First-principles data

HSE06+D3(BJ) gives CuSiSO2 in Pmc2_1 (at 2 GPa) a maximum spin magnetic moment on a single atom of 0.561 Bohr magnetons.
HSE06 gives PtAu in P4/nmm (2 + 2 superlattice) a mean density of states in a window of roughly ±0.4 eV centred on E_F of 0.611 states/eV per atom.
WC gives delafossite LaCuO2 in R-3m an atomic volume of 17.8 A^3/atom. Measurements on LaCuO2 (R-3m) find a volume of 18.10 Å³/atom (diffraction).
r²SCAN gives ilmenite CdSnO3 in R-3 (-1.5% uniaxial strain along [11-20]) an atomic volume of 13.0 A^3/atom.
PBEsol predicts that Ga2AlP2N in I-4m2 (remark: doubtful) has an ε_s of 14.4.
LDA predicts that rhombohedral Se in R-3 (at 4 GPa) has an atomic volume of 21.5 A^3/atom. When Se (R-3) at ambient pressure is measured, the volume is 27.51 Å³/atom (diffraction).
HSE06 predicts that CaIrSn in P4/nmm (remark: without LO-TO splitting) has an ω_max(Γ) of 208 cm^-1.
optPBE-vdW gives CuPtSn8 in C222 an enthalpy of formation of -0.10 eV atom⁻¹.
r²SCAN gives Sc4Au3In in R-3m (at 1.5 GPa) a mean density of states in a window of roughly ±0.2 eV centred on E_F of 0.660 states/eV per atom.
HSE06 predicts that L10 MnNi (remark: doubtful: it relaxed to a cell whose proportions differ from the given one's by over 8%) has a calculated energy gap of 0.00 eV. When MnNi (L1_0, P4/mmm) is measured, the band gap is 0 eV (a metal, no gap).
r2SCAN+SOC gives Cs4LiI5 in R-3m (remark: doubtful: it includes the strain energy of another functional's geometry) an enthalpy of formation of -1.75 eV atom⁻¹.
LDA gives Ga3BP4 in R3m (remark: doubtful: it includes the strain energy of another functional's geometry) an enthalpy of formation of -0.24 eV atom⁻¹.
optB86b-vdW+U gives CaHfSiO5 in C2/c (remark: doubtful) a m_h* (harmonic average over directions) of 1.383 m₀.
PBEsol gives KRbAl2S4 in Pm a ⟨ε_∞⟩ of 3.257 and an isotropically averaged refractive index n(λ → ∞) of 1.805.
HSE06 gives Au3InSnBi in R3 (+5.4% shear strain between [11-20] and [1-100]) a calculated energy gap of 0.00 eV.
PBEsol predicts that KRbLi2S2 in P4mm (remark: without LO-TO splitting) has an ω_max(Γ) of 402 cm^-1.
PBEsol predicts that CuHg2BS4 in I-4 has an atomic volume of 18.7 A^3/atom.
HSE06 predicts that SrCa2LaRu in P4/mmm has an atomic volume of 36.5 A^3/atom.
r²SCAN gives AlAu in P-6m2 (3 + 3 superlattice) a phonon-limited basal-plane resistivity at 300 K of 9.863 uOhm cm, a phonon-limited resistivity along the c axis at 300 K of 11.96 uOhm cm, a dimensionless electron–phonon coupling λ_el-ph of 0.518 and a mean free path of electrons at 300 K of 10.74 nm. Experiment gives AlAu (phase not stated) a resistivity of 12.4 μΩ cm.
r²SCAN predicts that Ba2IrZnO6 in Fm-3m (-1% biaxial strain in the (001) plane) (remark: not the ground state) has an atomic volume of 13.2 A^3/atom.
LDA+U predicts that lanthanum disilicate (La2Si2O7) in C2/m (on the lattice of La2Ti2O7) has a calculated minimum direct band gap of 4.237 eV.
PBEsol gives MgZn4Se3Te2 in R3m a CBM effective mass of 0.11 m₀.
LDA gives Ca2In2S5 in P-3m1 (-1.6% biaxial strain in the (0001) plane) a strain energy of 3.802 meV atom⁻¹ and a mean in-plane stress σ_∥ (positive = tensile) of -1.635 GPa.
r²SCAN predicts that ZrHfNbN3 in P3m1 (-1.5% biaxial strain in the (0001) plane) has an atomic volume of 11.3 A^3/atom.